formula & symmetry & theory & result & experimental value \\
\hline
SrCaSi & Pnma & r2SCAN, harmonic & high-to-low edge ratio of the lowest-lying vibrational band gap at the r2SCAN level (1 if no gap opens) 1; maximum phonon energy ħω_max (r²SCAN) 277 1/cm; lowest Γ-point optical phonon frequency (r2SCAN, negative if imaginary) 73 1/cm; r2SCAN Sr-projected mean phonon frequency ⟨ω⟩ 93 1/cm; 1D u_rms(Sr) at 298 K (r2SCAN) 0.118 Å; 1D u_rms(Sr) at 0 K (r2SCAN) 0.0485 Å & - \\
CaMn2N2 & P-3m1 & r²SCAN & maximum eigenvalue of the hole effective-mass tensor 2.60 mₑ; separation ΔE between the top valence band and the next lower band at the hole band edge 0.00 eV; minimum energy separation to the next conduction band for states near the CBM 1.14 eV; minimum splitting between the top two valence bands near the VBM 0.00 eV & - \\
MoSnO₃F₂ & P1, #1 & r2SCAN with independent particles and HSE06's gap, at long wavelengths & Δn(ω→0) in the IPA 0.241; index of refraction n(λ → ∞) at the independent-particle level 2.08 & - \\
Ir₂ThBaN₂ & P4̄m2, #115 & r²SCAN & lowest Drude plasma frequency in any crystal direction 0.90 eV; maximum plasma frequency over all directions 5.39 eV; root-mean-square band velocity at EF 7.19 10⁵ m/s; resistivity × mean free path (ρλ) 18.9 10⁻¹⁶ Ω m²; ρλ figure of merit along the optimum axis 12.9 10⁻¹⁶ Ω m²; ρ × λ (worst-case axis) 304.5 10⁻¹⁶ Ω m² & - \\
La₃PCl₃ & Pm3̄m, #221 & r²SCAN & total magnetic moment per atom 0.0 μB/atom & - \\
Li2IrPt & P-6m2 & r²SCAN & heat of formation -0.4 eV per atom & - \\
Mo₃W₂Se₂S₈ & P3m1, #156 & r2SCAN+D4 & density 6.34 g cm⁻³; energy relative to competing phases 22 meV atom⁻¹ & - \\
Nb₂Ba₂O₇ & Cmc2₁, #36 & r²SCAN & density 5.77 g cm⁻³; energy relative to competing phases 10 meV atom⁻¹; cohesion energy 6.52 eV per atom & - \\
cubic antiperovskite BiSr₃N & - & HSE & calculated electronic band gap 0.9 eV & band gap = 0.89 eV (powder, diffuse reflectance) \\
TiAgI₅ & I4̄, #82 & HSE & calculated minimum vertical gap between the valence and conduction bands 1.96 eV & - \\
Be₇SiN₆ & Pmn2₁, #31 & r²SCAN & total magnetic moment per atom 0.0 μB/atom & - \\
Cu₂BaO₂ & Fmmm, #69 & r²SCAN & total magnetic moment per atom 0.0 μB/atom & - \\